Within rev-vdW-DF2, GeBiSb3Te7 (space group P3m1, #156) (+1% biaxial strain in the (0001) plane) (remark: doubtful: the gap is so narrow that the bands may be crossed or inverted) is found to have a calculated bandgap energy of 0.14 eV.
Ag2Br3 (space group R-3c, #167) was studied in r²SCAN, where its D(E) averaged from about 0.2 eV below to about 0.2 eV above E_F equals 1.103 states/eV per atom.
Cu3Au-type Pt3Cd was studied in GGA-PBEsol, where its D(E) averaged from about 0.2 eV below to about 0.2 eV above E_F equals 0.904 states/eV per atom, its Fermi velocity averaged over the Fermi surface equals 4.377 10⁵ m/s, its Hill-averaged shear modulus G_H equals 63.56 GPa, its VRH Young's modulus equals 174.3 GPa, its C11 equals 278.6 GPa and its C12 equals 198.8 GPa.
Within GGA-PBEsol, ordered Hf0.25Zr0.75 (space group P63/mmc, #194) (+0.8% biaxial strain in the (0001) plane) is found to have a mean atomic volume of 22.5 Å³/atom.
Ga2AlAs3 (space group Imm2) (+3% uniaxial strain along [010]) was studied in GGA-PBEsol, where its wavenumber of the lowest-lying optical phonon at the Brillouin zone centre (negative if imaginary) equals 75.47 1/cm.
Within GGA-PBE, sodium tetrathioarsenate (space group P-421c, #114) is found to have a mean atomic volume of 22.7 Å³/atom.
Within PET-OMat-S (machine-learned potential), InAlB2N4 (space group P3m1, #156) is found to have a C44 of 70.78 GPa.
zinc metatitanate (space group C2/m, #12) was studied in GGA-PBEsol, where its E_form equals -2.39 eV per atom. In the lab, ZnTiO3 (R-3) shows a formation enthalpy of -309.1 kcal/mol (298 K).
In4NPAs2 (space group R3m) was studied in PET-OMat-S (machine-learned potential), where its mean atomic volume equals 25.2 Å³/atom.
MnNiP (space group P-62m, #189) was studied in GGA-PBE, where its mean atomic volume equals 11.4 Å³/atom.
ordered Ta0.5Nb0.5Sb (space group Imm2, #44) was studied in PET-OMAD-S (machine-learned potential), where its mean atomic volume equals 20.7 Å³/atom.
chalcopyrite zinc tin diarsenide (space group I-42d, #122) was studied in r²SCAN, where its mean atomic volume equals 25.3 Å³/atom. When it is measured, the volume is 25.04 Å³/atom (diffraction).